Computed values

compound, symmetry, theory, V/N [Å³/atom], lab value
monoclinic BiBO₃, P2₁/c, r2SCAN meta-GGA, 13.1, volume = 13.07 Å³/atom (diffraction)